First-principles data

According to vdW-DF-C09, Ta5AlSiC3 (R3m) has a volume of 13.4 Å^3/atom.

At the GGA-PBEsol level, Ti$_{3}$SrBa$_{2}$O$_{9}$ (P4mm, No. 99) (biaxial ε$_{∥}$ = +3%, (100) plane) shows a c lattice constant of 12.37 Å, a mass density of 5.564 g/cm3, a mean nearest-neighbor separation of 2.071 Å, a shortest center-to-vertex distance in the Ba coordination polyhedron of 2.786 Å, a first-shell Ba bond distance (max.) of 3.043 Å and a (100) out-of-plane strain of -1.947 %.

According to r²SCAN, AlCo$_{4}$Ti (F-43m, No. 216) has a ΔE$_{f}$ of -0.15 eV atom⁻¹.

At the PBE+D3(BJ) level, WTaSe$_{4}$ (P-6m2, No. 187) shows a volume of 20.6 Å^3/atom.

According to PET-MAD-S 1.6 (machine-learned potential), HfTiSrBaO$_{6}$ (I-4, No. 82) (biaxial ε$_{∥}$ = -2%, (110) plane) has a volume of 12.9 Å^3/atom.

At the RPBE level, HfMoO5 (I4mm) shows a calculated bandgap of 1.00 eV.

According to HSEsol, Na$_{2}$KCl$_{3}$ (Immm, No. 71) (+3% strain applied along the [100] axis) has a calculated E$_{g}$ (direct) of 6.198 eV.

According to revPBE, ZnPdSr$_{2}$Si$_{6}$ (Cm, No. 8) (under 15 GPa) has an average DOS within approximately ±0.2 eV of the Fermi level of 0.217 states/eV per atom.

At the r²SCAN level, Zr$_{2}$CSi (Pmmn, No. 59) (under 3 GPa) shows an average DOS within approximately ±0.2 eV of the Fermi level of 0.224 states/eV per atom.

At the r2SCAN+rVV10 level, ReWSe$_{4}$ (P-6m2, No. 187) (under 6 GPa) shows a volume of 18.7 Å^3/atom.

According to GGA-PBEsol, Al$_{3}$BN$_{4}$ (P-43m, No. 215) ((001) biaxial strain, ε$_{∥}$ = +3.6%, ε$_{⊥}$ = 0) has a frequency of the lowest Γ-point optical mode (negative values denote imaginary frequencies) of 323.6 cm⁻¹, a direction-averaged optical dielectric constant of 5.042, a mean long-wavelength refractive index of 2.245 and a refractive index difference n$_{e}$ − n$_{o}$ of 0.000.

According to GGA-PBE, InBAsSb (R3m, No. 160) (remark: doubtful: it includes the strain energy of another functional's geometry) has a ΔE$_{f}$ of 0.17 eV atom⁻¹.

At the GGA-PBEsol level, In2GaSbAs2 (P3m1) shows a ΔE$_{f}$ of -0.12 eV atom⁻¹.

According to SCAN, GeSc$_{2}$Te$_{4}$ (I-4m2, No. 119) has a calculated E$_{g}$ (direct) of 0.386 eV.

At the PBE+D3(BJ) level, InTe (P6$_{3}$/mmc, No. 194) (+1.5% strain applied along the [11-20] axis) shows a volume of 35.7 Å^3/atom. As measured, unstrained InTe (Fm-3m) has a volume of 29.22 Å³/atom (diffraction).

At the GGA-PBEsol level, ZnSiO$_{3}$ (Ibam, No. 72) ((100) biaxial strain, ε$_{∥}$ = +2%, ε$_{⊥}$ = 0) shows a CBM effective mass of 0.44 m_e.

According to GGA-PBE, ZnGeAl (P4mm, No. 99) has a ΔE$_{f}$ of 0.18 eV atom⁻¹.

According to MACE-MPA-0 (machine-learned potential), NiFe$_{7}$ (Im-3m, No. 229) (uniaxial [110] strain of +3%, laterally clamped) has an E$_{strain}$ of 10.69 meV per atom and a uniaxial stress σ (positive in tension) of 9.436 GPa.

At the GGA-PBE level, TiHfO$_{4}$ (P2$_{1}$2$_{1}$2, No. 18) shows a cell parameter a of 4.732 Å, a unit cell dimension b of 5.114 Å, a c lattice constant of 5.677 Å, a mass density of 7.018 g/cm3, a mean nearest-neighbor separation of 1.965 Å and a shortest center-to-vertex distance in the O coordination polyhedron of 1.907 Å. Experiment gives TiHfO4 (Pbcn) a density of 7.21 g/cm³.

At the GGA-PBE level, HgCd$_{6}$Te$_{7}$ (R3m, No. 160) (+3% strain applied along the [0001] axis) shows a volume of 37.0 Å^3/atom.

At the MACE-MPA-0 (machine-learned potential) level, CaF2-type CoSi$_{2}$ (biaxial ε$_{∥}$ = +0.8%, (001) plane) shows an E$_{strain}$ of 0.864 meV per atom and an average of the two in-plane principal stresses (tension taken as positive) of 1.333 GPa.

At the PET-OMat-S (machine-learned potential) level, InGaAlAs3 (P3m1) shows a polycrystalline shear modulus in the Voigt-Reuss-Hill approximation of 32.60 GPa, an E$_{Hill}$ of 82.02 GPa, an elastic stiffness constant C$_{11}$ of 103.9 GPa, an elastic stiffness constant C$_{12}$ of 34.65 GPa, an elastic stiffness constant C$_{13}$ of 28.30 GPa and an elastic stiffness constant C$_{33}$ of 118.2 GPa.

According to PBE+U, cubic FeSrO$_{3}$ has an average DOS within approximately ±0.2 eV of the Fermi level of 0.140 states/eV per atom, a degree of spin polarisation around E$_{F}$ of 63.90 % and a largest local spin magnetic moment μ$_{spin}$ of 3.725 μB. In experiments on it, the ordered moment is 2.7 μB (cubic perovskite, for Fe, spiral order, near-stoichiometric oxygen).

According to mBJ, Ag2Al2Se3Te (C2) has a CBM effective mass of 0.20 m_e.

At the SevenNet-l3i5 (machine-learned potential) level, SiNiGe (P63/mmc) (remark: without LO-TO splitting) shows a top zone-centre optical mode of 274 cm⁻¹.

According to r²SCAN, NaBrF (I4/mmm, No. 139) has a calculated E$_{g}$ (direct) of 1.447 eV.

According to CHGNet 0.3.0 (machine-learned potential), CoAl3 (Pm-3m) (-1.5% uniaxial strain along [111]) has an E$_{strain}$ of 1.119 meV per atom and a uniaxial stress σ (positive in tension) of -1.956 GPa.

According to PET-MAD-S 1.6 (machine-learned potential), SnGe$_{3}$O$_{8}$ (Pmmm, No. 47) (biaxial ε$_{∥}$ = +3%, (001) plane) has a volume of 10.6 Å^3/atom.

At the GGA-PBE level, SrGa2As2 (P21/c) shows a hole effective mass (harmonic mean over directions) of 0.580 m_e.

At the GGA-PBEsol level, Mg$_{4}$SSe$_{3}$ (Pm, No. 6) shows a ΔE$_{f}$ of -1.27 eV atom⁻¹.

At the GGA-PBEsol level, AlFe$_{3}$H (Pm-3m, No. 221) (ferromagnetic (111) planes stacked antiferromagnetically) shows a net magnetic moment μ of 0.00 μB per atom.

At the GGA-PBEsol level, In$_{2}$Sc$_{2}$YN$_{5}$ (P1, No. 1) shows a CBM effective mass of 0.47 m_e.